Computed values

Formula, Space group, Case, Theory, Remark, Calculated band gap [eV], observed
RuHfI6, P-31m, "(0001) biaxial strain, ε = -1.5%", LDA+SOC, -, 0.93, -
CdHg2SnTe4, I-4, on the lattice of CdHg2ZnTe4, HSE06, -, 0.61, -
ordered Ta0.4Nb0.6, Fmmm, -, HSEsol, -, 0.00, -
AuBa2N, R-3m, same cell size and shape as Sr2AuN, LAK, -, 0.76, -
V2TiS4Se2, P-3m1, same cell size and shape as TiSn2S4Se2, HSE06, -, 0.00, -
NiAgC4N4, Cmcm, -, r2SCAN+D3(BJ), -, 0.38, -
SrKSb, P4/nmm, -, HSE06, -, 1.79, -
Ga2CuAu4Y, P4/mmm, -, HSE06, -, 0.00, -
Pt3TeS5, Cm, uniaxially strained by -1.5% along [010], rVV10, -, 0.00, -
Mo2NbC2, R-3m, -, HSE06, -, 0.00, -
1T-platinum disulfide, -, +1.5% shear deformation between [1-100] and [0001], mTASK, -, 1.25, unstrained PtS2 (P-3m1): band gap = 0.95 eV
Zn2CdSeTe2, P2, uniaxially strained by +1.2% along [010], DD-PBE0, -, 0.68, -
Au3CoNi2O6, C2/m, -, HSE06, not the ground state, 0.00, -
GaZnCsF6, P312, -, SCAN+rVV10, -, 5.59, -
ordered Sn0.5Ge1.5C, Cm, at 2 gigapascals, HSE06, -, 0.00, -
NiPtHf2Ge2, P-4m2, -, optB88-vdW, -, 0.22, -
hexagonal zinc telluride, P63mc, -, r2SCANh, -, 2.53, "ZnTe (P63mc): band gap = 2.3 eV (nanostructure, micro-photoluminescence of single nanowires at room temperature)"
K2CdTe2, Ibam, -, PBEsol, -, 1.84, -
Al3Ti6CN2, C2/m, same cell size and shape as Hf6Al3CN2, HSE12s, -, 0.00, -
ZnSc2GeO6, R3, +5.4% shear deformation between [11-20] and [1-100], DD-PBE0, -, 5.79, -
WSrS4, I41/a, -, DD-RSH-CAM, -, 2.50, -
cassiterite (tin dioxide), -, -, QSGW, -, 3.93, band gap = 3.6 eV (n-type)
ZnPtRuY2, Imm2, -, TM, -, 0.00, -
berndtite (tin disulfide), P-3m1, at 1.5 gigapascals, HSE06+D3(BJ), -, 2.16, SnS2 (P-3m1) at ambient pressure: band gap = 2.17 eV
AlCuIrNb, F-43m, -, r2SCAN, doubtful: the gap is so narrow that the bands may be crossed or inverted, 0.09, -
calcium magnesium silicide (CaMgSi), F-43m, -, HSE06, -, 1.13, CaMgSi (Pnma): band gap = 0.26 eV (photoemission)
V2NbScP2, I4mm, -, OFR2, -, 0.00, -
Al3Mg3Sb3SO2, Cm, -, HSE06, doubtful: the cell's symmetry or starting geometry may have kept it from a lower structure, 0.00, -
AlPtLu2, Amm2, -, HSE06, -, 0.00, -
ordered ThNBr0.5Cl0.5, P4mm, -, TASK, -, 3.57, -
HfSeS, P-3m1, periodic 4/4 multilayer, TASK, -, 1.18, -
Na2CaCd2Te4, C2/m, -, GW (G0W0 from r2SCAN), -, 2.34, -